Calculated properties

## Co₂ZnSn (space group No. 225), +1.6% biaxial strain in the (110) plane
PET-OMat-S (machine-learned potential) results
lowest q = 0 optical phonon frequency ν_opt (minus sign if imaginary): 153.6 cm⁻¹

## TiIrRhPt (space group No. 47), -3% uniaxial strain along [100]
PBEsol+DMFT results
largest long-lived d-shell local moment in the paramagnetic state: 0.049 μB
maximum equal-time d-shell moment: 1.562 μB
mass enhancement factor: 1.062

## BaIn₂O₄ (space group No. 227)
r2SCAN results
lowest q = 0 optical phonon frequency ν_opt (minus sign if imaginary): 99.73 cm⁻¹
ε_∞ (isotropic average): 4.024
directionally averaged long-wavelength refractive index: 2.006
n_e − n_o: 0.000

## Rb₂PtSe₂ (space group No. 71), +3.6% biaxial strain in the (100) plane, other dimensions held
HSE06 results
lowest q = 0 optical phonon frequency ν_opt (minus sign if imaginary): 40.64 cm⁻¹

## YAgS₂ (space group No. 12)
LDA results
hole conductivity effective mass (directional harmonic mean): 0.429 m0

## Sr₃Ga₂SnSi (space group No. 44)
HSE06 results
volume per atom: 29.1 Å³/atom

## BiScSeTe2 (space group R-3m)
r²SCAN+rVV10 results
remark: doubtful: two programs disagree under rVV10
c: 61.31 Å

## As₃PS₆ (space group No. 4)
r²SCAN+D3(BJ)-ATM results
volume per atom: 23.7 Å³/atom

## BeZnSn2As4 (space group I-4)
r2SCAN results
remark: without LO-TO splitting
highest phonon wavenumber at q = 0 (without LO–TO splitting): 497 cm⁻¹

## Sc₃Zr (space group No. 139)
optB88-vdW results
electronic DOS in a window of about ±0.4 eV centered on the Fermi energy: 1.575 states/eV per atom

## CdIn4Sb4Se (space group R3m)
HSE12+SOC results
computed direct band gap: 0.222 eV

## BaCu₂HfSe₄ (space group No. 23)
PBEsol results
hole conductivity effective mass (directional harmonic mean): 0.457 m0

## γ-Si3N4 (space group Fd-3m), +2% biaxial strain in the (111) plane
HSE06 results
lattice parameter along the a axis: 7.803 Å
mass density: 3.924 g/cm3
average nearest-neighbor distance ⟨d_NN⟩: 1.818 Å
minimum first-shell coordination distance d_min of Si: 1.770 Å
maximum first-shell Si–neighbour separation r_max: 1.897 Å
ε_zz (z normal to the (111) plane): -0.438 %
measured: unstrained Si3N4 (cubic spinel (c-Si3N4), Fd-3m): a = 7.735 Å (300 K, synchrotron x-ray powder diffraction); unstrained Si3N4 (cubic spinel, Fd-3m): density 4 g/cm³ (X-ray density, X-ray diffraction)

## ZrIr₂Zn (space group No. 123), +1.5% biaxial strain in the (110) plane, other dimensions held
PET-OMat-S (machine-learned potential) results
strain-induced change in total energy: 10.06 meV atom⁻¹
average in-plane normal stress (+ tensile, − compressive): 6.558 GPa

## WMoN2 (space group P3m1)
PBEsol results
⟨ρλ⟩ (orientational average): 9.088 10⁻¹⁶ Ω m²
in-plane ρλ product: 10.78 10⁻¹⁶ Ω m²
c-axis resistivity–mean free path product: 6.919 10⁻¹⁶ Ω m²
VRH Poisson's ratio: 0.382
v_L (polycrystal): 6.040 km/s
transverse elastic wave velocity in the polycrystal: 2.642 km/s

## Pt3Mg (space group Pm-3m)
LAK results
computed bandgap: 0.00 eV